Within DFT (PBEsol), Ba2LuInAu2Te6 (C2/m, #12) is found to have a computed band gap of 0.00 eV.
Within MACE-MPA-0 (machine-learned potential), TaVCo6 (Pmm2) is found to have a bulk modulus B0 of 215 GPa.
Sn3S5Te (P31m, #157) was studied in rev-vdW-DF2, where its bulk modulus B0 equals 32 GPa.
Ta2W6NbCo (Amm2, #38) was studied in DFT (r2SCAN), where its average volume per atom equals 16.0 A^3/atom.
Experiment gives ZnO (P63mc) a hole mass of 0.59 m_e (overall value). B1 ZnO was studied in PBEsol+D3(BJ) (remark: doubtful), where its hole eff. mass (directional harmonic avg.) equals 0.746 m₀.
Nb3Ru4In (R-3m, #166) (biaxially strained by -1.5% in the (0001) plane) was studied in HSE12s, where its density of electronic states g(E) within roughly 0.2 eV on either side of the Fermi level equals 0.582 states/eV per atom, its energy relative to the unstrained structure equals 9.591 meV atom⁻¹ and its direction-averaged in-plane stress σip (positive for tension) equals -6.776 GPa.
Within MACE-MPA-0 (machine-learned potential), Nb6PdPt (Pm-3, #200) is found to have an average volume per atom of 17.5 A^3/atom.
Within r²SCAN+rVV10, MgAl2SiO6 (R-3, #148) is found to have a computed minimum direct band gap of 6.864 eV.
Sn4GaS8 (F-43m, #216) was studied in DFT (r2SCAN), where its Poisson's ratio (Voigt–Reuss–Hill average) equals 0.366, its polycrystalline longitudinal sound velocity equals 3.932 km s⁻¹, its speed of sound (shear waves, polycrystal) equals 1.805 km s⁻¹ and its Debye temperature from elastic constants equals 210.9 K.
La4Li4SiGe3 (C2) was studied in HSE12, where its average volume per atom equals 23.7 A^3/atom.
Within DFT (r2SCAN), Co2AgCu3 (P4/mmm) (on the lattice of Pt2AgCu3) is found to have an average nearest-neighbor distance ⟨dNN⟩ of 2.596 Å and an average Co-site bond length (12 nearest neighbors) of 2.639 Å.
Sr2NiWO6 (I4/m) (-1% uniaxial strain along [001]) was studied in HSEsol, where its net spin moment equals 0.20 Bohr magnetons per atom.
HfBi (P2_13, #198) was studied in PET-OMAD-S (machine-learned potential), where its lowest Γ-point phonon frequency excluding acoustic modes (imaginary reported as negative) equals 62.62 cm-1.
Within DFT (PBEsol), YCu2AlGa (I4mm, #107) (at p = 20 GPa) is found to have an a-axis length of 3.920 Å, a cell length c of 9.455 Å, a crystal density of 7.148 g/cm³, an average nearest-neighbor distance ⟨dNN⟩ of 2.435 Å, a minimum first-shell distance around Y of 2.997 Å and a maximum first-shell Y–neighbour separation r_max of 3.082 Å.
Ta2Ti2S6TeSe (Cm, #8) was studied in DFT (r2SCAN), where its average distance from the Ti site to the atoms in its nearest-neighbour shell equals 2.616 Å.
Na2ScBiSe2S2 (P2/m, #10) (biaxially strained by +0.5% in the (001) plane) was studied in LAK, where its hole eff. mass (directional harmonic avg.) equals 0.457 m₀ and its median energy of optical excitations equals 4.879 eV.
Within r²SCAN+D3(BJ), hexagonal W2N3 (uniaxial strain ε = +2.4% along [0001]) is found to have an average strain perpendicular to the loading direction of -0.045 %.
Within DFT (PBEsol), Li4SnSiS6 (Cm, #8) is found to have a ΔEf of -0.99 eV atom⁻¹.
Within DFT (PBEsol), GeCu2O4 (C2/c, #15) (remark: doubtful: it relaxed to a cell whose proportions differ from the given one's by over 8%) is found to have a net spin moment of 0.00 Bohr magnetons per atom.
Experimentally, RhGa (Pm-3m) has a volume of 13.55 Å³/atom (diffraction). Within optPBE-vdW, RhGa (P2_13, #198) is found to have an average volume per atom of 14.6 A^3/atom.
HfNb2Ga4 (Immm, #71) was studied in DFT (PBEsol), where its average volume per atom equals 16.5 A^3/atom.
HfCrCN (P3m1) was studied in hybrid DFT (HSE06) (remark: not the ground state), where its computed band gap equals 0.00 eV.
YGa (Cmcm, #63) (uniaxial strain ε = -1% along [100]) was studied in HSE12s, where its computed band gap equals 0.00 eV.
Within DFT (r2SCAN), CoPtSi (P6_3/mmc, #194) is found to have an average volume per atom of 12.3 A^3/atom.
Within GW (G0W0 from r²SCAN), LaScAl2O6 (P-3m1, #164) (+1.5% [11-20] uniaxial strain, lateral dimensions fixed) is found to have a computed minimum direct band gap of 5.626 eV and a median energy of optical excitations of 11.20 eV.
Within DFT (r2SCAN), La6InSn2 (P-62m, #189) is found to have a density of electronic states g(E) within roughly 0.2 eV on either side of the Fermi level of 1.228 states/eV per atom.
Within PBEsol+DMFT, Fe3Sn2 (R-3m, #166) (biaxially strained by -3% in the (0001) plane) is found to have a largest paramagnetic-state d-shell local moment at long times of 1.404 μ_B, a largest equal-time local magnetic moment of any d shell of 2.116 μ_B and a quasiparticle mass renormalization of 3.498.
Within DFT (r2SCAN), Nb8Fe (Fmmm, #69) (at p = 4 GPa) is found to have an a-axis length of 4.536 Å, a length of lattice vector b of 9.722 Å, a cell length c of 13.66 Å, a crystal density of 8.809 g/cm³, an average nearest-neighbor distance ⟨dNN⟩ of 2.725 Å and a minimum first-shell distance around Fe of 2.727 Å.
YAu2Al (Fm-3m, #225) was studied in TM, where its average volume per atom equals 19.2 A^3/atom.
Cs2SiS3 (C2/m, #12) (uniaxial strain ε = +1% along [100]) was studied in DFT (PBEsol), where its average volume per atom equals 32.6 A^3/atom.
Within r²SCAN+rVV10, Ag2Ni (P-3m1, #164) is found to have a ΔEf of 0.24 eV atom⁻¹.
Within DFT (LDA), Fe2Co2Si (R-3m, #166) (constrained to the Fe2Co2Al lattice) is found to have a net spin moment of 1.34 Bohr magnetons per atom.